- C₄H₇BrAtNS₂ (No. 9): r2SCAN+SOC effective mass of electrons 3.47 mₑ
- HfPdBi (P-62m): TM electronic DOS in a window of about ±0.2 eV centered on the Fermi energy 0.778 states/eV per atom
- Hf₃N₈Ta₅ (No. 38): MACE-MPA-0 (machine-learned potential) V/N 11.0 Å3/atom
- GeO₆TaY (No. 149), under biaxial strain of -3% in the (0001) plane, other dimensions fixed: DFT (PBEsol) (remark: doubtful) direction-averaged hole mass mh (harmonic mean) 1.998 mₑ
- ordered Ba₀.₅Sr₀.₅MgSi (No. 99), uniaxial [100] strain of -1.2%: DFT-LDA V/N 25.5 Å3/atom
- Ge₂Si (No. 20): DFT (PBEsol) transverse wave speed cT in a polycrystalline solid 3.233 km s⁻¹, θD^el 394.4 K
- Co₂Ni₄PdPt (No. 47), uniaxial [100] strain of +1%: EAM (force field) V/N 11.9 Å3/atom
- wolframite indium tantalate: DFT (PBEsol) lowest zone-centre optic mode frequency (negative when imaginary) 106.2 1/cm, average high-frequency dielectric constant 4.936, long-wavelength refractive index n∞ averaged over polarisation directions 2.222
- As₄CaLaMn₄ (No. 123): HSE06 hybrid DFT net magnetic moment μ 1.83 Bohr magnetons per atom
- Ba2Al2O5 (P4/mmm), at 10 GPa: HSE06 hybrid DFT V/N 12.4 Å3/atom
- antimony telluride (No. 166), +1.5% equibiaxial strain in (10-10): r2SCAN+D3(BJ) V/N 32.0 Å3/atom
- ordered Sr₀.₅Ca₀.₅AuIn (No. 164): DFT-LDA electronic DOS in a window of about ±0.2 eV centered on the Fermi energy 0.574 states/eV per atom
- Ga₂Ir₃Zr (No. 123), P = 5 GPa: HSE06 hybrid DFT (remark: doubtful) C11 450.7 GPa, C12 136.6 GPa
- CaAlCl5 (C2/c), on the lattice of CaTiCl5: HISS calculated energy gap 5.72 eV
- IrTa (No. 51): r2SCAN meta-GGA V/N 15.8 Å3/atom; vs measured: volume 15.47 Å³/atom (diffraction)
- Pt8Al (I4/mmm), -2% uniaxial strain along [001]: OFR2 electronic DOS in a window of about ±0.2 eV centered on the Fermi energy 0.896 states/eV per atom, E_strain 2.520 meV/atom, longitudinal stress in uniaxial tension (+) or compression (−) -2.644 GPa